compound & space group & case & measured & theory & remark & calculated VBM–CBM gap [eV] \\
\hline
CsAuF₆ & No. 166 & - & - & optPBE-vdW & - & 2.10 \\
AgBC₄PN₃ & No. 160 & - & - & PBEsol+D3(BJ) & - & 3.77 \\
MnIrCoGe & F-43m & at 6 GPa & - & SCAN & - & 0.00 \\
MgCd3O4 & I4/mmm & - & - & DFT-HSE06 & - & 1.26 \\
PtS & No. 84 & -1.5% uniaxial strain along [110] & unstrained PtS (tetragonal, B17, P42/mmc): optical gap 0.8 eV (polycrystal) & TPSSh & - & 0.92 \\
B2 NiAl & - & +4.5% shear strain between [001] and [110] & unstrained NiAl (CsCl structure, Pm-3m): band gap 0 eV (metallic, no gap) & HSEsol & - & 0.00 \\
Mg₃Zn₃S₂Se₄ & No. 8 & +2% uniaxial strain along [010], other dimensions held & - & WC & - & 1.95 \\
NiCN₂ & No. 166 & - & - & DFT-HSE06 & doubtful: two programs disagree under PBEsol & 3.13 \\
InBiTa₂O₈ & No. 2 & +0.8% biaxial strain in the (001) plane & - & AM05 & - & 3.09 \\
Y₂TeSeF₂ & No. 12 & +1% biaxial strain in the (010) plane & - & DFT-HSE06 & - & 1.52 \\
PtNi & No. 166 & on the lattice of CuNi & unstrained Pt0.5Ni0.5 (alloy, disordered fcc, Fm-3m): band gap 0 eV (a metal, no gap) & DFT-r2SCAN & - & 0.00 \\
AlInV₂O₈ & No. 12 & - & - & GW (G₀W₀@r²SCAN) & - & 5.34 \\
TiNb₃C₂P₂ & No. 156 & - & - & DFT-HSE06 & - & 0.00 \\
CsKPdO₂ & No. 12 & on the lattice of KRbPdO2 & - & M08-HX & - & 6.53 \\
double perovskite Cs₂KInF₆ & - & - & - & GLLB-SC & - & 10.08 \\
Al₃GaC₂O₂ & No. 42 & -1.6% uniaxial strain along [010] & - & DFT-HSE06 & - & 1.78 \\
TaNi2Cu & Pmmm & - & - & DFT-HSE06 & - & 0.00 \\
zinc-blende MgTe & - & - & band gap 3.6 eV & DFT-HSE06 & - & 3.26 \\
VWB₂ & No. 38 & at 10 GPa & - & DFT-PBEsol & - & 0.00 \\
Bi2SSeTe & P21/m & - & - & revM06 & - & 2.12 \\
HfZrPt₂Ga₄ & No. 38 & at 8 GPa & - & DFT-PBEsol & - & 0.00 \\
Ba2Ga2TaNbO10 & P-1 & - & - & DFT-PBEsol & - & 3.18 \\
Zn₄InGaO₇ & No. 194 & +3% uniaxial strain along [1-100] & Zn4InGaO7 (amorphous): optical gap 2.85 eV (298 K, nominal target composition, film Zn content differs, Tauc plot) & RS-DDH & - & 3.33 \\
V₈Au & No. 139 & - & - & DFT-HSE06 & - & 0.00 \\
Ca₅B₃O₉F & No. 8 & at 6 GPa & - & DFT-HSE06 & - & 6.36 \\
InAsO₄ & No. 141 & - & - & DFT-HSE06 & - & 3.85 \\
NiAsSe & Pmn21 & - & - & PBEsol+DMFT & - & 0.00 \\
NbIn₃ & No. 139 & - & - & DFT-PBEsol & - & 0.00 \\
TiPtSi & No. 216 & - & - & DFT (LDA) & - & 0.88 \\
TlNbOBr₄ & No. 5 & - & - & rVV10 & - & 1.01 \\
BaWO₄ & No. 141 & - & - & DFT-r2SCAN & - & 4.93 \\
AgIn₃P₂Te₂ & No. 115 & - & - & HISS+SOC & - & 0.96 \\